Calculated properties

When tetragonal Ru<sub>2</sub>Si<sub>3</sub> [P-4c2, #116] is calculated with DFT (PBE), the average volume per atom is 14.1 Å3/atom. Experimentally, Ru2Si3 (P-4c2) has a volume of 13.47 Å³/atom (diffraction).

When HfVN2 [P-6m2] is calculated with PET-OMat-S (machine-learned potential), the average volume per atom is 12.2 Å3/atom.

We ran DFT (PBEsol) on OSSn [P2<sub>1</sub>3, #198] (remark: doubtful) and found that its average nearest-neighbour interatomic distance is 2.290 Å, its unit-cell edge length a is 5.719 Å and its average distance from the Sn site to its 3 nearest neighbors is 2.111 Å.

We ran DFT (PBEsol) on hexagonal La<sub>2</sub>O<sub>3</sub> (ε<sub>biax</sub> = -1.5% in the (0001) plane) and found that its unit-cell edge length a is 3.846 Å, its unit-cell edge length c is 6.152 Å, its volumetric mass density is 6.864 g/cm3, its average nearest-neighbour interatomic distance is 2.396 Å, its minimum distance from O to its nearest neighbors is 2.323 Å and its maximum first-shell bond length around oxygen is 2.687 Å. Experiment gives unstrained La2O3 (P-3m1) a density of 6.51 g/cm³ (theoretical full density). Experiment gives unstrained La2O3 (hexagonal La2O3 type, P-3m1) a = 3.93, c = 6.12 Å (X-ray diffraction).

We ran DFT (PBEsol) on the Sr-Au compound SrAu<sub>5</sub> [P6/mmm, #191] and found that its electronic density of states near the Fermi level (within about 0.2 eV) is 0.335 states/eV per atom, its direction-averaged Drude plasma frequency is 5.899 eV, its Drude ħω_p (ab-plane component) is 4.736 eV, its intraband plasma energy for polarisation parallel to the c axis is 7.716 eV, its product of resistivity and electron mean free path, averaged over directions is 13.81 10⁻¹⁶ Ω m² and its in-plane ρ<sub>0</sub> × λ (⊥ c) is 19.83 10⁻¹⁶ Ω m².

When Au2CuSn3 [Cmc21] (+2% biaxial strain in the (001) plane) is calculated with DFT (PBE), the average volume per atom is 23.0 Å3/atom.

We ran PET-OMat-S (machine-learned potential) on scandium vanadium aluminum carbide (ScVAlC) [P-6m2, #187] (-3% uniaxial deformation along [11-20]) and found that its average volume per atom is 14.2 Å3/atom.

When Mg<sub>4</sub>STe<sub>3</sub> [P-4m2, #115] (ε<sub>biax</sub> = +1.5% in the (001) plane) is calculated with DFT (PBE), the total energy per atom referenced to zero strain is 1.507 meV/atom and the half-trace of the in-plane stress tensor (compression negative) is 0.514 GPa.

When shandite Ni<sub>3</sub>S<sub>2</sub>Sn<sub>2</sub> (external pressure of 5 GPa) is calculated with LAK, the electronic density of states near the Fermi level (within about 0.2 eV) is 0.364 states/eV per atom.

When Ge<sub>3</sub>N<sub>4</sub> [P31c, #159] is calculated with MACE-MPA-0 (machine-learned potential), the B<sub>0</sub> is 161 GPa. Experiment gives it a bulk modulus of 178 GPa (α).

We ran r2SCAN meta-GGA on Ge<sub>2</sub>Ir<sub>5</sub>PdSi [Amm2, #38] and found that its electronic density of states near the Fermi level (within about 0.2 eV) is 0.860 states/eV per atom.

When B<sub>2</sub>N<sub>3</sub>Sc [R32, #155] is calculated with PET-OMat-S (machine-learned potential) (remark: doubtful: it includes the strain energy of another functional's geometry), the ΔH<sub>f</sub> is -0.89 eV atom⁻¹.

When Cu [I4/mmm, #139] is calculated with AM05 (remark: doubtful), the average Fermi velocity is 10.74 10⁵ m/s.

We ran WC on scandium indium aluminum nitride (Sc<sub>2</sub>In<sub>2</sub>AlN<sub>5</sub>) [C2/m, #12] and found that its theoretical band-gap energy is 1.50 eV.

We ran PET-OMat-S (machine-learned potential) on the Co-Ni-Al compound Co<sub>2</sub>NiAl [I4/mmm, #139] ([100]–[001] shear strain: +1.5%) and found that its total energy per atom referenced to zero strain is 0.983 meV/atom and its shear stress is 1.838 GPa.

When AsLiO<sub>4</sub>Zn [I-4, #82] is calculated with DFT (PBE), the ΔH<sub>f</sub> is -1.59 eV atom⁻¹.